Calculated properties

r²SCAN predicts that β-RuP4 (P-1) has a mass per unit volume of 4.802 g cm⁻³, an average nearest-neighbor distance of 2.207 Å, a length of lattice vector a of 4.726 Å, a b of 7.163 Å, a c of 7.539 Å and a mean Ru–neighbor distance (6 nearest neighbors) of 2.376 Å. When it is measured, the density is 4.84 g/cm³ (h (triclinic), 298 K, X-ray density) and a = 4.713 Å (diffraction, on the paper's own axes).
r²SCAN predicts that VTiO4 (I-4m2) has a mass per unit volume of 4.061 g cm⁻³, an average nearest-neighbor distance of 1.917 Å, a mean Ti–neighbor distance (6 nearest neighbors) of 1.951 Å and a mean V–neighbor distance (6 nearest neighbors) of 1.921 Å.